{"compound": "tetragonal sodium magnesium iodide Na₂MgI₄", "space_group": "#139", "method": "r2SCAN", "volume [Å³ per atom]": 38.7}
{"compound": "Pt3Cd", "space_group": "Pm-3m", "system": "-0.8% biaxial strain in the (001) plane", "method": "GAM", "volume [Å³ per atom]": 16.8}
{"compound": "tetragonal Mg₂La₃Ag intermetallic", "space_group": "#123", "method": "MS0", "volume [Å³ per atom]": 29.5}
{"compound": "rhombohedral ordered GaAsS₀.₅Te₂.₅", "space_group": "#160", "method": "rVV10", "volume [Å³ per atom]": 27.4}
{"compound": "monoclinic Sr₃NF₃", "space_group": "#11", "method": "PBEsol", "volume [Å³ per atom]": 18.3}
{"compound": "trigonal indium tin antimonide InSnSb", "space_group": "#156", "method": "r2SCAN", "volume [Å³ per atom]": 29.4}
{"compound": "BAl3P3Sb", "space_group": "Pmm2", "method": "AM05", "volume [Å³ per atom]": 19.9}
{"compound": "tetragonal Ga₂CS", "space_group": "#122", "method": "OFR2", "volume [Å³ per atom]": 15.6}
{"compound": "hexagonal YScCSe", "space_group": "#186", "method": "LDA", "volume [Å³ per atom]": 17.2}
{"compound": "trigonal chromium molybdenum vanadium nitride Cr₂MoVN₄", "space_group": "#156", "system": "under biaxial strain of +2.4% in the (0001) plane", "method": "MACE-MPA-0 (machine-learned potential)", "volume [Å³ per atom]": 9.2}
{"compound": "AlB3N3As", "space_group": "R3m", "method": "r2SCAN", "volume [Å³ per atom]": 8.9}
{"compound": "SrMg2PtGe", "space_group": "I4mm", "method": "SG4", "volume [Å³ per atom]": 22.2}
{"compound": "NiAs-type MgTe", "space_group": "#194", "method": "r2SCAN", "volume [Å³ per atom]": 26.3, "experimental value": "MgTe (P63mc): volume = 32.42 Å³/atom (diffraction)"}
{"compound": "triclinic Ru₃As₇P₅", "space_group": "#1", "method": "r2SCAN", "volume [Å³ per atom]": 17.6}
{"compound": "tetragonal CsZn₄P₂As", "space_group": "#123", "method": "PBEsol+SOC", "volume [Å³ per atom]": 21.3}
{"compound": "beta-NiAl", "system": "uniaxial strain ∥ [110]: -1%", "method": "optB88-vdW", "volume [Å³ per atom]": 12.0, "experimental value": "unstrained NiAl (Pm-3m): volume = 11.96 Å³/atom (diffraction)"}